DFT results

compound  space group  case  functional  volume [Å³/atom]  observed
CdCN2  R-3m  +1% biaxial strain in the (0001) plane  PET-MAD-S 1.6 (machine-learned potential)  13.4  unstrained CdCN2 (R-3m): volume = 13.10 Å³/atom (diffraction)
hafnium tantalum niobium carbide HfTaNbC3  #164  -  r2SCAN+rVV10  11.5  -
cesium hydrogen sulfide (CsHS)  #11  -0.5% isotropic strain within the (010) plane  GGA-PBEsol  29.3  -
H2RbSi  #5  -  MACE-MPA-0 (machine-learned potential)  22.7  -